compound	space group	system	theory	result	experimental value
V5Mo2 intermetallic	I4/mmm, No. 139	under 2.5 GPa	DFT (r2SCAN)	a 3.025 angstrom; cell parameter along the c axis 20.95 angstrom; mass per unit volume 7.733 g cm⁻³; mean nearest-neighbour (NN) spacing 2.603 angstrom; shortest Mo–neighbor distance in the first coordination shell 2.616 angstrom; largest Mo–ligand distance in the first coordination shell 2.634 angstrom	-
LaMgNi2Ga2 intermetallic	P-3m1, No. 164	under 6 GPa	DFT (r2SCAN)	a 4.129 angstrom; cell parameter along the c axis 6.891 angstrom; mass per unit volume 6.855 g cm⁻³; mean nearest-neighbour (NN) spacing 2.567 angstrom; shortest Ga–neighbor distance in the first coordination shell 2.425 angstrom; largest Ga–ligand distance in the first coordination shell 2.432 angstrom	-
cinnabar-type mercuric oxide	-	-	HSE06+D3	a 3.673 angstrom; cell parameter along the c axis 8.850 angstrom; mass per unit volume 10.44 g cm⁻³	a = 3.577, c = 8.681 Å (trigonal), density 11.14 g/cm³ (trigonal)
VAu intermetallic	P4/nmm, No. 129	under 16 GPa	DFT (r2SCAN)	a 3.120 angstrom; cell parameter along the c axis 5.906 angstrom; mass per unit volume 14.32 g cm⁻³; mean nearest-neighbour (NN) spacing 2.607 angstrom; shortest V–neighbor distance in the first coordination shell 2.570 angstrom; largest V–ligand distance in the first coordination shell 2.776 angstrom	-
RuAlO4	P21/c	-	DFT-PBEsol	a 5.326 angstrom; b-axis lattice constant 4.443 angstrom; cell parameter along the c axis 5.345 angstrom; mass per unit volume 5.503 g cm⁻³; mean nearest-neighbour (NN) spacing 1.901 angstrom; conventional unit cell angle β 113.6 deg	-
RhNiCuGa intermetallic	F-43m, No. 216	-	DFT (r2SCAN)	a 5.812 angstrom; mass per unit volume 9.976 g cm⁻³; mean nearest-neighbour (NN) spacing 2.517 angstrom	-
strontium scandium oxide Sr3Sc2O6	I4/mmm, No. 139	-	DFT (r2SCAN)	a 4.057 angstrom; cell parameter along the c axis 20.07 angstrom; mass per unit volume 4.513 g cm⁻³; mean nearest-neighbour (NN) spacing 2.137 angstrom; shortest Sr–neighbor distance in the first coordination shell 2.412 angstrom; largest Sr–ligand distance in the first coordination shell 2.619 angstrom	-
lithium thallium gallium telluride Li2TlGaTe4	I-4, No. 82	uniaxial [001] strain of -1%	DFT (r2SCAN)	a 6.468 angstrom; cell parameter along the c axis 12.32 angstrom; mass per unit volume 5.147 g cm⁻³; mean nearest-neighbour (NN) spacing 2.694 angstrom; shortest Te–neighbor distance in the first coordination shell 2.628 angstrom; largest Te–ligand distance in the first coordination shell 2.874 angstrom	-
LiNbPtZn intermetallic	F-43m, No. 216	-	DFT (r2SCAN)	a 6.151 angstrom; mass per unit volume 10.28 g cm⁻³; mean nearest-neighbour (NN) spacing 2.663 angstrom	-
Ga1 O2 S1 Y1	P4mm, No. 99	-	hybrid DFT (HSE06)	a 3.718 angstrom; cell parameter along the c axis 5.562 angstrom; mass per unit volume 4.808 g cm⁻³; mean nearest-neighbour (NN) spacing 2.089 angstrom; avg. distance from Ga to its 4 NNs 1.979 angstrom	-
TaNb3C2P2	P3m1	-	DFT (r2SCAN)	a 3.302 angstrom; cell parameter along the c axis 11.53 angstrom; mass per unit volume 8.320 g cm⁻³; mean nearest-neighbour (NN) spacing 2.310 angstrom	-
lutetium tungsten oxide LuWO4	P2/c, No. 13	+0.8% isotropic strain within the (010) plane	DFT (r2SCAN)	a 5.090 angstrom; b-axis lattice constant 5.447 angstrom; cell parameter along the c axis 5.183 angstrom; mass per unit volume 9.866 g cm⁻³; mean nearest-neighbour (NN) spacing 1.959 angstrom; shortest Lu–neighbor distance in the first coordination shell 2.235 angstrom	-
sodium lead tin chloride Na2PbSnCl6	R3, No. 146	-	DFT (r2SCAN)	a 7.293 angstrom; cell parameter along the c axis 18.67 angstrom; mass per unit volume 3.386 g cm⁻³; mean nearest-neighbour (NN) spacing 2.728 angstrom; shortest Cl–neighbor distance in the first coordination shell 2.701 angstrom; largest Cl–ligand distance in the first coordination shell 3.065 angstrom	-
C1 Hf3 N3 Ti1	Amm2, No. 38	-	DFT (r2SCAN)	a 3.186 angstrom; b-axis lattice constant 6.364 angstrom; cell parameter along the c axis 8.969 angstrom; mass per unit volume 11.64 g cm⁻³; mean nearest-neighbour (NN) spacing 2.219 angstrom	-
h-boron nitride	P6_3/mmc, No. 194	-	r²SCAN+rVV10	a 2.502 angstrom; cell parameter along the c axis 6.460 angstrom; mass per unit volume 2.353 g cm⁻³; mean nearest-neighbour (NN) spacing 1.445 angstrom; shortest B–neighbor distance in the first coordination shell 1.445 angstrom; largest B–ligand distance in the first coordination shell 1.445 angstrom	a = 2.51, c = 6.7 Å (hexagonal (B12)), density 2.25 g/cm³ (graphite-like, crystal specific gravity)
RbFeSe2	C2/c	-	hybrid DFT (HSE06)	a 7.645 angstrom; b-axis lattice constant 12.32 angstrom; cell parameter along the c axis 5.825 angstrom; mass per unit volume 3.924 g cm⁻³; mean nearest-neighbour (NN) spacing 2.694 angstrom; conventional unit cell angle β 112.6 deg	a = 7.476, b = 12.1, c = 5.666 Å (295 K, powder X-ray diffraction, on the paper's own axes)
FeMn4 intermetallic	I4/m, No. 87	under 8 GPa	DFT-PBEsol	a 5.478 angstrom; cell parameter along the c axis 3.397 angstrom; mass per unit volume 8.977 g cm⁻³; mean nearest-neighbour (NN) spacing 2.402 angstrom; shortest Mn–neighbor distance in the first coordination shell 2.395 angstrom; largest Mn–ligand distance in the first coordination shell 2.473 angstrom	-
Ba4 C2 Cu1 Na1 O10	I-42m, No. 121	under 3 GPa	DFT (r2SCAN)	a 5.760 angstrom; cell parameter along the c axis 15.22 angstrom; mass per unit volume 5.391 g cm⁻³; mean nearest-neighbour (NN) spacing 1.803 angstrom; shortest O–neighbor distance in the first coordination shell 1.283 angstrom; largest O–ligand distance in the first coordination shell 1.826 angstrom	-
cobalt nickel silicide CoNi3Si8	Pm-3m, No. 221	-	DFT (r2SCAN)	a 5.351 angstrom; mass per unit volume 4.981 g cm⁻³; mean nearest-neighbour (NN) spacing 2.305 angstrom; shortest Si–neighbor distance in the first coordination shell 2.300 angstrom; largest Si–ligand distance in the first coordination shell 2.323 angstrom	-
B2 C2 Mg1	Pnnm, No. 58	under 10 GPa	DFT (r2SCAN)	a 4.539 angstrom; b-axis lattice constant 6.873 angstrom; cell parameter along the c axis 2.738 angstrom; mass per unit volume 2.720 g cm⁻³; mean nearest-neighbour (NN) spacing 1.698 angstrom; shortest Mg–neighbor distance in the first coordination shell 2.273 angstrom	-
Rh2PdSn	I4/mmm	-	DFT (r2SCAN)	a 4.108 angstrom; cell parameter along the c axis 7.306 angstrom; mass per unit volume 11.61 g cm⁻³; mean nearest-neighbour (NN) spacing 2.749 angstrom	-
Al1 Cu2 In1 S2 Se2	C2, No. 5	-	hybrid DFT (HSE06)	a 7.880 angstrom; b-axis lattice constant 11.11 angstrom; cell parameter along the c axis 5.592 angstrom; mass per unit volume 4.705 g cm⁻³; mean nearest-neighbour (NN) spacing 2.351 angstrom; conventional unit cell angle β 134.9 deg	-
MgZnSe2	P-4m2	at 1 GPa	DFT (r2SCAN)	a 4.071 angstrom; cell parameter along the c axis 5.797 angstrom; mass per unit volume 4.279 g cm⁻³; mean nearest-neighbour (NN) spacing 2.479 angstrom; shortest Zn–neighbor distance in the first coordination shell 2.459 angstrom; largest Zn–ligand distance in the first coordination shell 2.459 angstrom	-
yttrium zirconium scandium phosphide Y2ZrScP2	Immm, No. 71	+1.6% isotropic strain within the (001) plane	DFT (r2SCAN)	a 4.084 angstrom; b-axis lattice constant 4.108 angstrom; cell parameter along the c axis 15.24 angstrom; mass per unit volume 4.883 g cm⁻³; mean nearest-neighbour (NN) spacing 2.873 angstrom; shortest Sc–neighbor distance in the first coordination shell 2.842 angstrom	-
As2 Mg1 O6	P-31m, No. 162	-	DFT (r2SCAN)	a 4.774 angstrom; cell parameter along the c axis 4.532 angstrom; mass per unit volume 5.014 g cm⁻³; mean nearest-neighbour (NN) spacing 1.866 angstrom	-
S1 Se3 Zn4	Cm, No. 8	-0.5% isotropic strain within the (001) plane	DFT (r2SCAN)	a 13.06 angstrom; b-axis lattice constant 3.937 angstrom; cell parameter along the c axis 6.880 angstrom; mass per unit volume 5.053 g cm⁻³; mean nearest-neighbour (NN) spacing 2.389 angstrom; shortest S–neighbor distance in the first coordination shell 2.333 angstrom	-
Mo1 Nb1 S3 Se1	P3m1, No. 156	uniaxial [11-20] strain of -1.5%	r²SCAN+D3(BJ)	a 3.285 angstrom; cell parameter along the c axis 12.38 angstrom; mass per unit volume 5.277 g cm⁻³; mean nearest-neighbour (NN) spacing 2.449 angstrom; shortest Se–neighbor distance in the first coordination shell 2.522 angstrom; largest Se–ligand distance in the first coordination shell 2.536 angstrom	-
Ru3RhSn8 intermetallic	P422, No. 89	-	DFT-PBEsol	a 6.372 angstrom; cell parameter along the c axis 5.693 angstrom; mass per unit volume 9.740 g cm⁻³; mean nearest-neighbour (NN) spacing 2.771 angstrom; shortest Sn–neighbor distance in the first coordination shell 2.768 angstrom; largest Sn–ligand distance in the first coordination shell 3.540 angstrom	-
YZrAl4 intermetallic	F-43m, No. 216	-	DFT (r2SCAN)	a 7.674 angstrom; mass per unit volume 4.233 g cm⁻³; mean nearest-neighbour (NN) spacing 2.865 angstrom	-
α-quartz germanium dioxide	-	uniaxial [1-100] strain of +1.6%	DFT (r2SCAN)	a 5.042 angstrom; cell parameter along the c axis 5.660 angstrom; mass per unit volume 4.228 g cm⁻³; mean nearest-neighbour (NN) spacing 1.743 angstrom; shortest O–neighbor distance in the first coordination shell 1.742 angstrom; largest O–ligand distance in the first coordination shell 1.749 angstrom	unstrained GeO2 (hexagonal, α-quartz type, P3121): density 4.228 g/cm³; unstrained GeO2 (trigonal, C8 type, P3121): a = 4.972, c = 5.684 Å
indium aluminum selenide InAlSe2	C2/c, No. 15	-	DFT-PBEsol	a 10.09 angstrom; b-axis lattice constant 8.081 angstrom; cell parameter along the c axis 6.175 angstrom; mass per unit volume 4.973 g cm⁻³; mean nearest-neighbour (NN) spacing 2.591 angstrom; conventional unit cell angle β 127.3 deg	-
wurtzite AlAs	P63mc	-1.2% uniaxial strain along [0001]	DFT (r2SCAN)	a 4.014 angstrom; cell parameter along the c axis 6.507 angstrom; mass per unit volume 3.728 g cm⁻³; mean nearest-neighbour (NN) spacing 2.450 angstrom; shortest As–neighbor distance in the first coordination shell 2.450 angstrom; largest As–ligand distance in the first coordination shell 2.453 angstrom	unstrained AlAs (cubic, F-43m): density 3.731 g/cm³ (single crystal)